Simulation summary

PBE0-D3(BJ)//ωB97X-D3(BJ) run on the gas-phase insertion Co(tmeda)Cl2 + SiH2 → Co(SiH2Cl)(tmeda)Cl, tmeda: tetramethylethylenediamine (remark: the same calculation in ωB97M-V missed its lab check on transition metals' reaction enthalpies) finished: 298 K reaction enthalpy = -207.5 kJ mol⁻¹
harmonic transition-state theory on optB88-vdW//rev-vdW-DF2 run on surface reaction PO(ads) → O(ads) + P(ads) on Mo(110) (remark: the same calculation in rev-vdW-DF2 missed its lab check on barriers) finished: log10 k_fwd (s⁻¹) at 200 °C = 11.9, log10 k_fwd (s⁻¹) at 300 °C = 12.1, log10 k_fwd (s⁻¹) at 400 °C = 12.2, log10 kb (s⁻¹ per site, unit coverages) at 300 °C = -3.4
r²SCAN+rVV10//rev-vdW-DF2 run on reaction Ni(iPr-dad)* → Ni(CH3CH(CH3)NCHCHNC(CH3)CH3)* + H* on Ni/Si-terminated NiSi(111), iPr-dad: 1,4-diisopropyl-1,4-diazabutadiene (remark: this method puts whole depositions too far uphill) finished: energy of reaction with all species adsorbed separately = -0.24 eV
r²SCAN+rVV10 run on a free-standing (001) film of 6 cation layers cut from anatase (I41/amd) TiO2, 2×2 cell, with 1 × (O replaced by 2 F) on each face per 57 Å² cell (remark: not checked against measurements) finished: separation of cation layers 1 and 2 (layer 1 outermost, mean of the two faces) = 2.344 Å, separation of cation layers 2 and 3 (layer 1 outermost, mean of the two faces) = 2.388 Å, separation of cation layers 3 and 4 (layer 1 outermost, mean of the two faces) = 2.381 Å
DFT-LDA run on wurtzite AlN doped with 2.08% B on the cation sites, 0 GPa, Al47BN48 quasirandom supercell, single configuration (remark: the same calculation in r2SCAN+rVV10 missed its lab check) finished: high-frequency dielectric constant perpendicular to the c axis = 4.47, ε∞ parallel to c = 4.69
LAK on r²SCAN geometries run on a-In-Ga-O (cation ratio In:Ga = 3:1), O atom (bonded to 4 In; 2.35 Å from the defect) at interstitial H (charge -1; as H on metal; nearest metals In at 1.8 Å, In at 2.0 Å, Ga at 2.8 Å, In at 3.0 Å and Ga at 3.1 Å) (remark: such values missed their lab check; a learned potential made the glass; usually not the lowest form at this charge; the sign means little, as η is near 1) finished: C_Q(¹⁷O) = 2.95 MHz
r²SCAN+rVV10 on r²SCAN geometries run on interstitially incorporated La in amorphous La2O3, EF = Eg/2 above the VBM (remark: not checked against measurements; a learned potential made the glass) finished: charge state with the lowest formation energy = 3 e
B3LYP-D4/C-PCM with no outer waters run on aqueous species TaOCl2(OH)3²⁻, S = 0 state in a distorted octahedral environment finished: d(O–H) of the most positively charged hydrogen = 0.968 Å, ZPE correction = 112.0 kJ mol⁻¹, number of atoms coordinated to Ta = 6
r²SCAN+rVV10 on r²SCAN geometries run on Al (Fm-3m), cleavage through a sheet of Si on Al sites in the (111) plane, 3.63 Si per nm² or 1 per 4 primitive cells of the plane, neutral cell, cut between atomic planes 2.30 Å apart (remark: not checked against measurements) finished: energy per unit cross-sectional area to cleave into two relaxed surfaces = 2.12 J m-2
r²SCAN+rVV10 run on initially clean Pt(111) after adsorption of 11.2 O atoms per nm², lateral cell area of 0.80 nm² (remark: a rebuilt layer, which a real surface needn't reach; r2SCAN+rVV10's magnetism here may be an artefact) finished: mean Bader charge of added O bonded to 3 Pt = -0.77 e, ⟨d(O–Pt)⟩ for added O bonded to 3 Pt = 2.007 Å
rev-vdW-DF2//r²SCAN+rVV10 run on bulk LiF (Fm-3m), etch reaction LiF(s) + HBr(g) → LiBr(g) + HF(g) (remark: only r2SCAN+rVV10 has a lab check's verdict) finished: overall reaction energy per atom removed = 2.35 eV
r²SCAN run on tetragonal PbTiO3, arsenic atom occupying a titanium lattice site finished: Bader charge on As for defect charge state q = +1 = 2.81 e, Bader charge on As for defect charge state q = -1 = 1.81 e
ωB97X-D3(BJ) run on gaseous Si(vinyl)Cl⁻, doublet, anion of: chloro(vinyl)silicon finished: zero-point energy = 1.155 eV, lowest harmonic vibrational frequency = 167 1/cm, highest ν_harm = 3202 1/cm
r²SCAN+rVV10 run on AlCl3 adsorbed on the bare (10-10) facet of Ru, coverage 1.09 × 10¹⁴ cm⁻², molecular state finished: total Bader charge summed over the adsorbate atoms, net of nuclear charge = 0.14 e, work function change upon adsorption = 0.01 eV
transition-state theory on r²SCAN+rVV10 run on amorphous Al2O3 with 7.2 OH per 100 Å² of surface, reaction OH* + OctPO3H2 → C8H18O3P* + H2O (OctPO3H2 = octylphosphonic acid), supercell area 2.22 nm², p_gas = 10 Pa (remark: this method missed its lab check on sticking probabilities; includes a surface proton's move; no saddle was found; one patch of a glass that a learned potential made; other bonds change too; the path is probably at a poor site; the slab has a lower form; with estimated vibrations) finished: log10 of the net turnover frequency in s⁻¹ at 150 °C, neglecting competing reactions = -2.4, log10 of the net turnover frequency in s⁻¹ at 250 °C, neglecting competing reactions = 1.3, log10 of the net turnover frequency in s⁻¹ at 350 °C, neglecting competing reactions = 3.5, log10 of the net turnover frequency in s⁻¹ at 450 °C, neglecting competing reactions = 4.1
r²SCAN+rVV10//rev-vdW-DF2 run on Mo2N (I41/amd) (remark: not checked against measurements; has imaginary modes) finished: ΔHf = -0.37 eV/atom; vs measured: formation enthalpy -81.9 kJ/mol (at 298 K, by combustion calorimetry)